DFT results

## tetragonal Mg2ZnO3 (No. 139)
GW (G0W0 from PBE) results
calculated band gap Eg: 4.35 eV

## 4H-SiC (P63mc), started as P63mc
GW (G0W0 from PBE) results
calculated band gap Eg: 3.06 eV
observed: band gap 3.26 eV (4H polytype)

## rhombohedral NaLiBi2O6 (No. 146)
GGA-PBEsol results
calculated band gap Eg: 0.64 eV

## trigonal LaY2AlO6 (No. 156), using the LaY2ScO6 cell parameters
GGA-PBE results
calculated band gap Eg: 2.78 eV

## monoclinic palladium diantimonide (PdSb2) (No. 15), -2.4% (001) biaxial strain
GGA-PBE results
remark: doubtful: the gap is so narrow that the bands may be crossed or inverted
calculated band gap Eg: 0.12 eV
observed: unstrained PdSb2 (Pa-3): band gap 0 eV (a metal, no gap)

## costibite CoSbS (Pmn21), at 5 GPa
r2SCAN+rVV10 results
calculated band gap Eg: 0.00 eV
observed: CoSbS (Pbca) at ambient pressure: band gap 0.62 eV (single crystal, 10 K, absorption edge in optical conductivity)

## tetragonal LiInCl2 (No. 123)
optB88-vdW results
calculated band gap Eg: 1.65 eV

## orthorhombic Hf2ZrSiO8 (No. 65)
GGA-PBEsol results
calculated band gap Eg: 2.61 eV

## rhombohedral bismuth antimonide (BiSb) (No. 160)
HSE results
remark: doubtful: the gap is so narrow that the bands may be crossed or inverted
calculated band gap Eg: 0.11 eV

## Au4InSn (R3)
DFT-LDA results
calculated band gap Eg: 0.00 eV

## monoclinic Ga2Al2N3P (No. 8)
GGA-PBE results
calculated band gap Eg: 0.00 eV

## trigonal MgB2F8 (No. 164)
PBEsol+D3(BJ) results
calculated band gap Eg: 8.07 eV

## cinnabar-type mercuric oxide, +0.75% (0001) biaxial strain
r2SCAN+rVV10 results
calculated band gap Eg: 1.44 eV
observed: unstrained HgO (Pnma): band gap 2.19 eV (photoconductivity)

## orthorhombic FePtNi2 (No. 47), (001)-plane biaxial strain: +2.4%, cell clamped out of plane
DFT-LDA results
calculated band gap Eg: 0.00 eV

## rhombohedral Cd2TiSnO6 (No. 146), +2% (0001) biaxial strain
GGA-PBEsol results
calculated band gap Eg: 1.98 eV

## InBiPBr, sheet, using the InBiPCl cell parameters
GGA-PBE results
calculated band gap Eg: 0.00 eV